Simulation summary

Task: estimate the SevenNet-l3i5 (machine-learned potential) result for trigonal MnCd4S5 (P3m1, trigonal).
Answer: C44 12.44 GPa, ν (Hill average) 0.381, longitudinal wave speed c_L in a polycrystal 4.123 km/s, polycrystalline shear wave velocity 1.807 km/s and Debye temperature derived from elastic moduli 206.6 K

Q: What does PBE give for orthorhombic GeZrO3 (Amm2, orthorhombic)?
A: The effective mass of electrons is 0.60 m_e.

Task: estimate the HSE06 result for rhombohedral GeBi2Sb2I2 (R-3m, rhombohedral).
Answer: computed VBM–CBM gap 0.43 eV

Task: estimate the PBE0@PBE result for As3N5 (Imm2) (-1.2% biaxial strain in the (100) plane).
Answer: computed VBM–CBM gap 3.21 eV

Task: estimate the r2SCAN result for hexagonal hafnium nitride (P63/mmc, hexagonal).
Answer: volume 11.5 Å³/atom
Experimentally, HfN (Fm-3m) has a volume of 11.53 Å³/atom (diffraction).

Q: What does GLLB-SC give for trigonal Sc2Ge2Te5 (P-3m1, trigonal) (+3% biaxial strain in the (0001) plane)?
A: The computed VBM–CBM gap is 1.14 eV.

Q: What does PBEsol give for tetragonal Nb4CN2 (I4/mmm, tetragonal)?
A: The DOS within ~0.2 eV of E_F is 0.469 states/eV per atom.

Q: What does r2SCAN give for rhombohedral Zr2Ta3N5 (R-3m, rhombohedral) (at 20 GPa)?
A: The volume is 10.5 Å³/atom.

Q: What does PBE+D3(BJ) give for Sn3GeSi2N8 (Pm) (+0.8% biaxial strain in the (010) plane)?
A: The volume is 14.1 Å³/atom.

Q: What does PBE give for B2 RuTi (Pm-3m)?
A: The ρ is 8.442 g/cm^3, the average distance from each atom to its closest neighbor is 2.670 Å, the lattice constant a is 3.083 Å and the average nearest-neighbor distance at the 8-coordinate Ti site is 2.670 Å.
Experimentally, it has a = 3.067 Å (B2).

Task: estimate the GFN1-xTB (tight binding) result for rhombohedral ordered In0.2Ga0.8P (R3m, rhombohedral) (at 1 GPa).
Answer: volume 22.7 Å³/atom

Q: What does PBE+D3(BJ) give for trigonal titanium disulfide (P-3m1, trigonal)?
A: The volume is 18.0 Å³/atom.
When it is measured, the volume is 19.14 Å³/atom (diffraction).

Task: estimate the PET-OMat-S (machine-learned potential) result for trigonal HfSnC2 (P3m1, trigonal).
Answer: bulk elastic modulus 137 GPa

Q: What does GFN1-xTB (tight binding) give for trigonal ordered WS1.25Se0.75 (P3m1, trigonal)?
A: The volume is 17.7 Å³/atom.

Q: What does PBE give for hcp gold (P63/mmc, hexagonal) (+0.8% biaxial strain in the (11-20) plane)?
A: The lattice constant a is 2.927 Å, the lattice parameter c is 4.912 Å, the ρ is 18.19 g/cm^3, the average distance from each atom to its closest neighbor is 2.871 Å, the min. Au–1NN distance is 2.871 Å and the maximum distance from Au to its first-shell neighbors is 2.982 Å.
Measurements on unstrained Au (P63/mmc) find a = 2.9, c = 4.88 Å (diffraction). Measurements on unstrained Au (ccp, Fm-3m) find a density of 19.32 g/cm³ (293 K).

Task: estimate the PET-OMAD-S (machine-learned potential) result for Sn2STe (Pm) (-0.75% biaxial strain in the (010) plane).
Answer: direction-averaged in-plane stress σ_ip (positive for tension) -0.468 GPa

Task: estimate the rev-vdW-DF2 result for orthorhombic silicon diselenide (Ibam, orthorhombic) (+0.75% biaxial strain in the (001) plane).
Answer: minimum optical phonon frequency ω_min at the Γ point (imaginary modes negative) 51.41 cm⁻¹

Task: estimate the r2SCAN result for trigonal MnFe5 (P-3m1, trigonal).
Answer: DOS within ~0.2 eV of E_F 0.467 states/eV per atom, spin polarization around the Fermi energy 16.16 % and maximum atom-resolved spin moment 2.445 Bohr magnetons

Q: What does PBE+D3(BJ) give for tetragonal germanium disulfide (P42/nmc, tetragonal) (-1.5% biaxial strain in the (001) plane)?
A: The E(ε) − E(0) is 4.279 meV atom⁻¹ and the direction-averaged in-plane stress σ_ip (positive for tension) is -2.061 GPa.

Task: estimate the GW (G0W0@PBE) result for trigonal sulfur (P3221, trigonal) (+1.5% biaxial strain in the (0001) plane).
Answer: computed minimum direct band gap 3.601 eV

Q: What does PBE+D2 give for gamma-copper(I) iodide (F-43m, cubic)?
A: The energy relative to the P-3m1 phase is 8.28 meV atom⁻¹.

Task: estimate the RPBE result for rock-salt NaCl (Fm-3m).
Answer: computed VBM–CBM gap 5.03 eV
In experiments on it, the band gap is 8.5 eV (NaCl structure, approximate value).

Task: estimate the PBE result for tetragonal Ti2MnRu (P4/mmm, tetragonal).
Answer: formation energy per atom -0.52 eV/atom

Task: estimate the PBEsol result for tetragonal ordered CoGe0.4Si0.6 (P4/mmm, tetragonal) (+0.75% biaxial strain in the (001) plane).
Answer: out-of-plane strain normal to (001) -0.995 %